DFT results

Formula & Symmetry & System & Method & Remark & Result & observed \\
\hline
Mn$_2$IrSn & F$\bar{4}$3m & - & HSE06 & not the ground state & V/N 16 Å^3/atom & - \\
LiCaAs & P63/mmc & - & QSGW & - & calculated smallest direct gap 2.801 eV & - \\
CaFeOS & P21 & -2.4% biaxial strain in the (100) plane & r2SCAN+rVV10 & - & net magnetization 0.0 μB per atom & - \\
Nb$_2$CuCS$_2$ & P3m1 & - & r2SCAN & - & a-axis lattice constant 3.361 Å; cell length c 9.004 Å; crystallographic density D$_x$ 6.134 g/cc; average nearest-neighbor distance ⟨d$_{NN}$⟩ 2.229 Å; shortest bond length from C to its first coordination sphere 2.227 Å; longest C bond length in the first coordination shell 2.248 Å & - \\
ZnGePSb & Cc & - & r2SCAN & - & enthalpy of formation -0.1 eV atom⁻¹ & - \\
HfSn$_2$O$_6$ & Cm & - & MACE-MPA-0 (machine-learned potential) & - & V/N 13 Å^3/atom & - \\
CaCd3O4 & Pm-3m & - & LDA & doubtful: it includes the strain energy of another functional's geometry & enthalpy of mixing ΔH$_{mix}$ from the Fm$\bar{3}$m end members CaO and CdO -14.8 meV atom⁻¹ & - \\
ScGaAl2N4 & P3m1 & -0.5% uniaxial strain along [0001] & PBEsol & - & energy relative to the unstrained structure 0.213 meV atom⁻¹; uniaxial stress σ (positive in tension) -1.168 GPa & - \\
Y2S2Se & Immm & +6.75% shear strain between [010] and [100] & GLLB-SC & - & calculated bandgap 3.5 eV & - \\
SnGe$_6$C & R3m & - & PET-OMAD-S (machine-learned potential) & without LO-TO splitting & highest Γ-point phonon frequency 601 1/cm & - \\
TlInCl$_3$ & R3 & - & HSE06 & - & calculated smallest direct gap 3.060 eV & - \\
BiSbOS2 & Ima2 & on the lattice of YBiOS2 & r2SCAN & - & calculated bandgap 1.1 eV & - \\
Cd$_5$Cu & Pmmm & - & LDA & - & density of states N(E) averaged over approximately E$_F$ ± 0.2 eV 0.293 states/eV per atom & - \\
Ba2Ga & I4/mcm & - & LDA & - & density of states N(E) averaged over approximately E$_F$ ± 0.2 eV 1.068 states/eV per atom & - \\
Cd$_2$Pb$_2$AsP$_2$Sb & C2 & - & revTPSS & - & calculated bandgap 0.0 eV & - \\
YNi$_2$Si$_2$ & I4/mmm & -2% equibiaxial strain in (110) & r2SCAN & - & a-axis lattice constant 3.950 Å; cell length c 9.301 Å; crystallographic density D$_x$ 6.010 g/cc; average nearest-neighbor distance ⟨d$_{NN}$⟩ 2.417 Å; shortest bond length from Ni to its first coordination sphere 2.274 Å; longest Ni bond length in the first coordination shell 2.274 Å & unstrained YNi2Si2 (I4/mmm): a = 3.959, c = 9.55 Å (diffraction) \\
Ca$_2$HfZrAs$_4$ & P2/m & - & PBEsol & - & density of states N(E) averaged over approximately E$_F$ ± 0.2 eV 0.157 states/eV per atom; isotropic shear modulus μ (Hill approximation) 49.13 GPa; Young's modulus (Voigt–Reuss–Hill average) 121.8 GPa; isotropic Poisson ratio (VRH) 0.240; speed of sound (longitudinal, polycrystalline) 4.849 km s⁻¹; polycrystalline shear wave velocity 2.837 km s⁻¹ & - \\
ScRh3B2 & P6/mmm & +4.5% shear strain between [0001] and [1-100] & PBEsol & - & density of states N(E) averaged over approximately E$_F$ ± 0.2 eV 0.434 states/eV per atom; energy relative to the unstrained structure 9.114 meV atom⁻¹; shear stress component 5.219 GPa & - \\
Ba$_6$ZrSe$_8$ & Fm$\bar{3}$m & - & rVV10 & doubtful: it includes the strain energy of another functional's geometry & enthalpy of formation -1.9 eV atom⁻¹ & - \\
CdZn$_3$O$_4$ & P$\bar{4}$m2 & - & TPSS & doubtful: it includes the strain energy of another functional's geometry & enthalpy of formation -1.3 eV atom⁻¹ & - \\
HgTlAs3O6 & R3 & - & PBEsol & - & lowest zone-center optical phonon frequency (negative if imaginary) 38.04 1/cm; ε$_∞$ (isotropic average) 4.691; polarization-averaged long-wavelength refractive index 2.166; n$_e$ − n$_o$ -0.150 & - \\
PtSeTe & P$\bar{3}$m1 & - & optB88-vdW & without LO-TO splitting & highest Γ-point phonon frequency 199 1/cm & - \\
SnO$_2$ & P3$_2$21 & - & PBEsol & - & lowest zone-center optical phonon frequency (negative if imaginary) 96.15 1/cm & - \\
Ca$_4$TeO$_3$ & Pm$\bar{3}$m & - & DD-RSH-CAM & - & calculated bandgap 4.3 eV & - \\